Simulation summary

Q: What does r²SCAN give for rhombohedral BaCeO3 [R-3c]?
A: The formation energy is -3.4 eV atom⁻¹.
In the lab, BaCeO3 (Pnma) shows a formation enthalpy of -1690 kJ/mol (298.15 K, solution calorimetry in HCl + KI).

Task: estimate the r2SCAN+rVV10 result for orthorhombic CdCl4Na2 [Pbam].
Answer: formation energy -1.8 eV atom⁻¹

Q: What does r²SCAN give for tetragonal Ru2Si2Y [I4/mmm] (spin-unpolarized)?
A: The formation energy is -1.0 eV atom⁻¹.

Q: What does r²SCAN give for MgSb2O6 [P42/mnm]?
A: The formation energy is -2.0 eV atom⁻¹.
Experimentally, it has a formation enthalpy of -1743 kJ/mol (bystromite (tetragonal), powder, 298.15 K, high-temperature oxide melt solution calorimetry).

Q: What does HSE give for monoclinic CoLaO3 [C2/c]?
A: The formation energy is -2.5 eV atom⁻¹.
In experiments on CoLaO3 (R-3c), the formation enthalpy is -1232 kJ/mol (powder, 298.15 K, acid solution calorimetry).

Q: What does r2SCANh give for monoclinic PbRb2S2 [P2_1/c]?
A: The formation energy is -1.1 eV atom⁻¹.

Task: estimate the r²SCAN result for tetragonal Al2GeN4Zn [I-42m].
Answer: formation energy -1.0 eV atom⁻¹

Q: What does r²SCAN give for HfTi3 [P6/mmm]?
A: The formation energy is 0.0 eV atom⁻¹.

Q: What does r²SCAN give for tetragonal FeZn [P4/mmm]?
A: The formation energy is 0.0 eV atom⁻¹.

Task: estimate the r²SCAN result for rhombohedral CoFe6 [R-3m].
Answer: formation energy -0.1 eV atom⁻¹

Task: estimate the r²SCAN result for FeIr3 [P-6m2].
Answer: formation energy 0.0 eV atom⁻¹

Q: What does r2SCAN+rVV10 give for tetragonal Cd2Hg2Te5Zn [I-4m2]?
A: The formation energy is -0.4 eV atom⁻¹.

Task: estimate the r²SCAN result for tetragonal Cu2GeMgTe4 [I-42m].
Answer: formation energy -0.3 eV atom⁻¹

Task: estimate the r²SCAN result for orthorhombic Be2MgSe3 [Fdd2].
Answer: formation energy -1.1 eV atom⁻¹

Q: What does r²SCAN give for hexagonal AlGaTm [P-62m] (spin-unpolarized)?
A: The formation energy is -0.6 eV atom⁻¹.

Q: What does optB86b-vdW give for Tb3ThC2 [R-3m]?
A: The formation energy is -0.3 eV atom⁻¹.

Q: What does r²SCAN give for Mn2FeAsO6 [P21/c]?
A: The formation energy is -1.7 eV atom⁻¹.

Q: What does r²SCAN give for triclinic O10Sn4Ti [P-1]?
A: The formation energy is -2.1 eV atom⁻¹.

Task: estimate the r²SCAN result for Ti4Ge3Si [P21/m].
Answer: formation energy -0.7 eV atom⁻¹

Q: What does r2SCAN+rVV10 give for orthorhombic AgRb2Se4V [Fddd]?
A: The formation energy is -1.0 eV atom⁻¹.

Task: estimate the r2SCAN+U+rVV10 result for Cu2Zn3O2(AsO4)2 [P-1].
Answer: formation energy -1.4 eV atom⁻¹

Q: What does r2SCAN+rVV10 give for orthorhombic BrSSb [Pnma]?
A: The formation energy is -0.5 eV atom⁻¹.

Q: What does r²SCAN give for G-phase Co16Hf6Si7?
A: The formation energy is -0.6 eV atom⁻¹.

Q: What does r²SCAN give for hexagonal DyNiZn [P-62m]?
A: The formation energy is -0.5 eV atom⁻¹.